According to GFN1-xTB (tight binding), C5 Pb1 Si4 in #156 has a hole effective mass (harmonic mean over directions) of 1.532 m₀.
At the DFT-PBE level, Nb1 O6 Pb2 Sc1 in #38 (-3% biaxial strain in the (100) plane) shows a maximum distance from Sc to its first-shell neighbors of 2.195 angstrom and a lattice strain perpendicular to the (100) planes of 2.141 %.
As measured, Ba2FeMoO6 (Fm-3m) has a net moment of 0.39 μB/atom (give or take 0.1, with Fe on 1.5% of the Mo sites, at 5 K, by SQUID magnetometry, on a polycrystal). According to DFT-PBE, cubic double perovskite barium ferromolybdate (at 1.5 GPa) has a magnetic moment of 0.40 Bohr magnetons per atom.
According to SCAN, KNbS3 in R3m (+1.5% uniaxial strain along [0001]) has a theoretical energy gap of 0.70 eV.
According to PET-OMat-S (machine-learned potential), Al1 Ga1 In4 N6 in #156 (+2% uniaxial strain along [11-20], other dimensions held) has an energy difference ΔE with respect to the unstrained lattice of 3.876 meV per atom and a σ_uniaxial (tensile > 0) of 4.215 GPa.
At the HSE06@PBE level, Al1 Ga1 Sb2 in #8 (+1.5% uniaxial strain along [010]) shows a theoretical lowest direct band-gap energy E_dir of 1.012 eV.
According to DFT-r2SCAN, O7 Sc1 Si2 Y1 in #5 has an average volume per atom of 12.2 A^3/atom.
According to HSE06@PBE, Ge1 O8 Pb2 Si1 in #143 has a theoretical energy gap of 2.96 eV.